{"formula": "Mg3Zn3S5Se", "sg": "P3m1, trigonal", "xc": "r2SCAN meta-GGA", "unit cell dimension a [Å]": 3.935, "lattice parameter c [Å]": 19.30}
{"formula": "ScTaO4", "sg": "Cmmm, orthorhombic", "xc": "DFT (PBE)", "unit cell dimension a [Å]": 6.720, "unit cell dimension b [Å]": 6.940, "lattice parameter c [Å]": 3.137, "calculated density [g/cc]": 6.580, "mean NN distance [Å]": 2.013, "minimum atomic pair distance r_min [Å]": 1.974}
{"formula": "AlB2-type HfB2", "case": "substitutional oxygen impurity at the boron site (O_{B}), 1 in 16", "xc": "r2SCAN meta-GGA", "unit cell dimension a [Å]": 3.202, "lattice parameter c [Å]": 3.424, "doped-site bond distance d_avg, averaged over the 3 nearest neighbours [Å]": 2.012, "volumetric strain based on volume per atom [%]": 1.948}
{"formula": "SnPtS2Se2", "sg": "P2/m, monoclinic", "xc": "r2SCAN+D3(BJ)", "unit cell dimension a [Å]": 5.748, "unit cell dimension b [Å]": 3.700, "lattice parameter c [Å]": 6.362, "calculated density [g/cc]": 6.578, "mean NN distance [Å]": 2.468, "cell angle beta (conventional cell) [deg]": 91.07}
{"formula": "theta-Al2O3", "sg": "C2/m", "xc": "DFT (PBE)", "unit cell dimension a [Å]": 11.91, "unit cell dimension b [Å]": 2.936, "lattice parameter c [Å]": 5.662, "calculated density [g/cc]": 3.526, "mean NN distance [Å]": 1.800, "cell angle beta (conventional cell) [deg]": 104.0, "experiment": "a = 11.854, b = 2.904, c = 5.622 Å (neutron powder diffraction, on the paper's own axes), density 3.6 g/cm³ (θ, approximate value)"}
{"formula": "Bi2Te3", "case": "sheet", "xc": "DFT (PBE)", "unit cell dimension a [Å]": 4.423, "thickness t measured between outermost atomic centres [Å]": 7.573}
{"formula": "PbCl2", "case": "sheet", "xc": "DFT (PBEsol)", "unit cell dimension a [Å]": 4.278, "thickness t measured between outermost atomic centres [Å]": 3.000}
{"formula": "Ge3Si3N8", "sg": "Cc", "case": "S substituting for N (site 4 of 8), 1 in 16", "xc": "DFT (PBE)", "unit cell dimension a [Å]": 8.282, "unit cell dimension b [Å]": 14.37, "lattice parameter c [Å]": 5.847, "doped-site bond distance d_avg, averaged over the 3 nearest neighbours [Å]": 2.207, "volumetric strain based on volume per atom [%]": 6.143}